## molybdenum iridium silicide (Mo2IrSi3) (space group P4/mmm), (110) plane strained biaxially by +3%, remaining dimensions unchanged
HSE results
remark: without LO-TO splitting
highest Γ-point phonon frequency: 340 cm-1

## sodium silver fluoride (NaAgF6) (space group R-3)
GGA-PBEsol results
remark: without LO-TO splitting
highest Γ-point phonon frequency: 623 cm-1

## lead titanium oxide (PbTi2O5) (space group Pmmn), 3 GPa
r²SCAN results
remark: without LO-TO splitting
highest Γ-point phonon frequency: 815 cm-1

## intermetallic MoCuZn (space group P4mm)
PET-OMAD-S (machine-learned potential) results
remark: without LO-TO splitting
highest Γ-point phonon frequency: 242 cm-1

## intermetallic LaAgZnIn (space group F-43m)
MACE-MPA-0 (machine-learned potential) results
remark: without LO-TO splitting
highest Γ-point phonon frequency: 130 cm-1

## cadmium tin nitride (CdSnN2) (space group I-42d)
r²SCAN results
remark: without LO-TO splitting
highest Γ-point phonon frequency: 673 cm-1

## tetragonal Ni3Ta, under biaxial strain of -2.4% in the (100) plane
PET-OMat-S (machine-learned potential) results
remark: without LO-TO splitting
highest Γ-point phonon frequency: 255 cm-1

## ordered Ti2Mo0.5W0.5C2 (space group Pm), under biaxial strain of +0.75% in the (001) plane
PET-MAD-S 1.6 (machine-learned potential) results
remark: without LO-TO splitting
highest Γ-point phonon frequency: 657 cm-1

## barium iridium zinc oxide (Ba2IrZnO6) (space group Fm-3m), 3 GPa
HSE results
remark: not the ground state; without LO-TO splitting
highest Γ-point phonon frequency: 788 cm-1

## Ca2F2S (space group P-3m1), strained +3% in shear between [0001] and [1-100]
r²SCAN results
remark: without LO-TO splitting
highest Γ-point phonon frequency: 333 cm-1

## YSi2 (space group P6/mmm), -0.8% uniaxial strain along [0001]
GGA-PBEsol results
remark: without LO-TO splitting
highest Γ-point phonon frequency: 413 cm-1

## intermetallic Ni2PtAl3 (space group Cmmm)
MACE-MPA-0 (machine-learned potential) results
remark: without LO-TO splitting
highest Γ-point phonon frequency: 337 cm-1

## Bi3Br4S4Sb (space group P1)
HSE06+D3(BJ) results
remark: without LO-TO splitting
highest Γ-point phonon frequency: 333 cm-1

## Cd3SSe4Sn2 (space group Imm2)
GGA-PBEsol results
remark: without LO-TO splitting
highest Γ-point phonon frequency: 292 cm-1

## intermetallic Mo2Pt3Ni (space group P-6m2)
PET-OMat-S (machine-learned potential) results
remark: without LO-TO splitting
highest Γ-point phonon frequency: 228 cm-1

## Sr3CaBr8 (space group I4/mmm), +3% uniaxial strain along [001]
r²SCAN results
remark: without LO-TO splitting
highest Γ-point phonon frequency: 152 cm-1

## intermetallic Zr2TiCu (space group P4/mmm), under biaxial strain of +3% in the (100) plane
SevenNet-0 (machine-learned potential) results
remark: without LO-TO splitting
highest Γ-point phonon frequency: 143 cm-1

## CInNb2 MAX phase
GGA-PBEsol results
remark: without LO-TO splitting
highest Γ-point phonon frequency: 651 cm-1

## yttrium scandium gallium nitride (Y3Sc2GaN6) (space group Cmmm)
r²SCAN results
remark: without LO-TO splitting
highest Γ-point phonon frequency: 571 cm-1

## Cs2CdTe2 (space group Ibam), on the lattice of Fr2CdTe2
GGA-PBEsol results
remark: without LO-TO splitting
highest Γ-point phonon frequency: 151 cm-1

## AlBGa2P4 (space group I-42m)
r²SCAN results
remark: without LO-TO splitting
highest Γ-point phonon frequency: 638 cm-1

## zinc-blende Si0.5Ge0.5, +1.2% uniaxial strain parallel to [001]
HSE results
remark: without LO-TO splitting
highest Γ-point phonon frequency: 421 cm-1
expt.: Si0.5Ge0.5 (diamond-type random alloy, Fd-3m): highest zone-centre phonon = 490 cm⁻¹ (film, 300 K, Raman scattering)

## wurtzite ZnTe (space group P63mc), +3% biaxial strain in the (11-20) plane
WC results
remark: without LO-TO splitting
highest Γ-point phonon frequency: 175 cm-1
expt.: unstrained ZnTe (zinc blende, F-43m): highest zone-centre phonon = 177 cm⁻¹ (single crystal, 300 K, off-resonance Raman)

## Ag2BaSe2SiTe2 (space group C2)
HSE12s results
remark: doubtful; without LO-TO splitting
highest Γ-point phonon frequency: 431 cm-1